## Cu2In2Te3S (space group C2, no. 5)
Boltzmann equation in r2SCAN+rVV10 results
fractional contribution of intermode tunnelling to κph at T = 300 K from the phonon Boltzmann equation in r2SCAN: 1.27 %
lattice thermal conductivity anisotropy ratio κ_max/κ_min at 300 K (BTE, r2SCAN): 1.08
minimum principal component of κph(300 K) from the BTE at the r²SCAN level: 5.40 W/m·K
average frequency-normalised phonon broadening at 300 K from r2SCAN including dispersion interactions: 1.6 %
Tr(κL)/3 at 300 K from DFT (r2SCAN) and the Boltzmann transport equation: 5.61 W/m·K

## wurtzite-stannite Cu2CdGeS4 (space group Pmn21)
Boltzmann equation in r2SCAN results
fractional contribution of intermode tunnelling to κph at T = 300 K from the phonon Boltzmann equation in r2SCAN: 2.77 %
lattice thermal conductivity anisotropy ratio κ_max/κ_min at 300 K (BTE, r2SCAN): 1.29
minimum principal component of κph(300 K) from the BTE at the r²SCAN level: 3.78 W/m·K
r2SCAN Boltzmann-equation mean phonon linewidth relative to frequency at 300 K: 2.71 %
Tr(κL)/3 at 300 K from DFT (r2SCAN) and the Boltzmann transport equation: 4.46 W/m·K

## TlTa3O9 (space group P21/m, no. 11)
Boltzmann equation in r2SCAN results
fractional contribution of intermode tunnelling to κph at T = 300 K from the phonon Boltzmann equation in r2SCAN: 27.98 %
lattice thermal conductivity anisotropy ratio κ_max/κ_min at 300 K (BTE, r2SCAN): 2.18
lowest directional κL at 300 K (r2SCAN): 1.75 W/m·K
r2SCAN Boltzmann-equation mean phonon linewidth relative to frequency at 300 K: 3.72 %
Tr(κL)/3 at 300 K from DFT (r2SCAN) and the Boltzmann transport equation: 2.62 W/m·K

## chromium selenide bromide (CrSeBr) (space group Pmmn, no. 59)
Boltzmann equation in r2SCAN+rVV10 results
fractional contribution of intermode tunnelling to κph at T = 300 K from the phonon Boltzmann equation in r2SCAN: 0.54 %
average frequency-normalised phonon broadening at 300 K from r2SCAN including dispersion interactions: 0.8 %

## Cs2CdSnTe4 (space group I-42m, no. 121)
Boltzmann equation in r2SCAN results
fractional contribution of intermode tunnelling to κph at T = 300 K from the phonon Boltzmann equation in r2SCAN: 8.92 %
r2SCAN anisotropy ratio (max/min) of the lattice thermal conductivity κL at 300 K: 2.49
lowest directional κL at 300 K (r2SCAN): 0.50 W/m·K
mean phonon Γ/ω (r2SCAN, 300 K): 3.0 %
Tr(κL)/3 at 300 K from DFT (r2SCAN) and the Boltzmann transport equation: 0.74 W/m·K

## AlSiO3 (space group P-31m, no. 162)
Boltzmann equation in r2SCAN results
fractional contribution of intermode tunnelling to κph at T = 300 K from the phonon Boltzmann equation in r2SCAN: 1.02 %
r2SCAN anisotropy ratio (max/min) of the lattice thermal conductivity κL at 300 K: 1.5
lowest directional κL at 300 K (r2SCAN): 45.72 W/m·K
mean phonon Γ/ω (r2SCAN, 300 K): 0.5 %
Tr(κL)/3 at 300 K from DFT (r2SCAN) and the Boltzmann transport equation: 61.02 W/m·K

## copper zinc tin sulphide (Cu2ZnSnS4) (space group I-4, no. 82)
Boltzmann equation in r2SCAN results
fractional contribution of intermode tunnelling to κph at T = 300 K from the phonon Boltzmann equation in r2SCAN: 1.45 %
r2SCAN anisotropy ratio (max/min) of the lattice thermal conductivity κL at 300 K: 1.03
lowest directional κL at 300 K (r2SCAN): 9.29 W/m·K
mean phonon Γ/ω (r2SCAN, 300 K): 2.1 %
Tr(κL)/3 at 300 K from DFT (r2SCAN) and the Boltzmann transport equation: 9.38 W/m·K
experimental value: thermal conductivity = 5.1 W/(m K) (single crystal, 295 K, 3-omega method)

## Mg2SnGeAs4 (space group I-4)
Boltzmann equation in r2SCAN+rVV10 results
fractional contribution of intermode tunnelling to κph at T = 300 K from the phonon Boltzmann equation in r2SCAN: 0.59 %
lattice thermal conductivity anisotropy ratio κ_max/κ_min at 300 K (BTE, r2SCAN): 1.07
minimum principal component of κph(300 K) from the BTE at the r²SCAN level: 12.32 W/m·K
r2SCAN Boltzmann-equation mean phonon linewidth relative to frequency at 300 K: 0.72 %
mean phonon thermal conductivity κph at 300 K calculated using r2SCAN with van der Waals corrections: 12.6 W/m·K

## CdGaAsS (space group R3m, no. 160)
Boltzmann equation in r2SCAN results
fractional contribution of intermode tunnelling to κph at T = 300 K from the phonon Boltzmann equation in r2SCAN: 0.44 %
lattice thermal conductivity anisotropy ratio κ_max/κ_min at 300 K (BTE, r2SCAN): 1.21
minimum principal component of κph(300 K) from the BTE at the r²SCAN level: 12.09 W/m·K
r2SCAN Boltzmann-equation mean phonon linewidth relative to frequency at 300 K: 0.93 %
mean phonon thermal conductivity at 300 K calculated with the r2SCAN functional: 13.77 W/m·K

## BaYAgTe3 (space group Cmcm, no. 63)
Boltzmann equation in r2SCAN results
fractional contribution of intermode tunnelling to κph at T = 300 K from the phonon Boltzmann equation in r2SCAN: 9.72 %
lattice thermal conductivity anisotropy ratio κ_max/κ_min at 300 K (BTE, r2SCAN): 2.09
minimum principal component of κph(300 K) from the BTE at the r²SCAN level: 0.82 W/m·K
r2SCAN Boltzmann-equation mean phonon linewidth relative to frequency at 300 K: 2.75 %
Tr(κL)/3 at 300 K from DFT (r2SCAN) and the Boltzmann transport equation: 1.18 W/m·K
average lattice thermal conductivity at 300 K for a grain size of 50 nm (r2SCAN): 0.8 W/m·K

## InSiO3 (space group P-31m, no. 162)
Boltzmann equation in r2SCAN results
fractional contribution of intermode tunnelling to κph at T = 300 K from the phonon Boltzmann equation in r2SCAN: 1.38 %
lattice thermal conductivity anisotropy ratio κ_max/κ_min at 300 K (BTE, r2SCAN): 1.52
lowest directional κL at 300 K (r2SCAN): 19.1 W/m·K
r2SCAN Boltzmann-equation mean phonon linewidth relative to frequency at 300 K: 0.89 %
Tr(κL)/3 at 300 K from DFT (r2SCAN) and the Boltzmann transport equation: 25.63 W/m·K

## LiCoSbO4 (space group Imma, no. 74)
Boltzmann equation in r2SCAN results
fractional contribution of intermode tunnelling to κph at T = 300 K from the phonon Boltzmann equation in r2SCAN: 2.93 %
mean phonon Γ/ω (r2SCAN, 300 K): 1.4 %